DFT results

Crystal & Symmetry & Case & Method & Calculated smallest direct gap [eV] & lab value \\
\hline
C$_{18}$H$_{10}$Cl$_{2}$O$_{2}$S$_{2}$ & P$\bar{1}$ & P = 0.5 GPa & evGW0@PBEsol & 3.011 & C18H10Cl2O2S2 (P-1) at ambient pressure: optical gap = 2.08 eV (295 K, optical spectroscopy) \\